{"compound": "BiLi9Sb2", "space_group": "No. 71", "method": "r²SCAN", "formation energy [eV atom⁻¹]": -0.70}
{"compound": "epsilon-GaSe", "method": "PBE+D3(BJ)", "formation energy [eV atom⁻¹]": -0.57, "experimental value": "formation enthalpy = -159 kJ/mol, or -0.824 eV/atom (298 K)"}
{"compound": "TaAsP", "space_group": "No. 12", "method": "PET-OMat-S (machine-learned potential)", "formation energy [eV atom⁻¹]": -0.52}
{"compound": "wurtzite SnC", "space_group": "No. 186", "method": "PBE+D3", "remark": "doubtful: it includes the strain energy of another functional's geometry", "formation energy [eV atom⁻¹]": 0.75}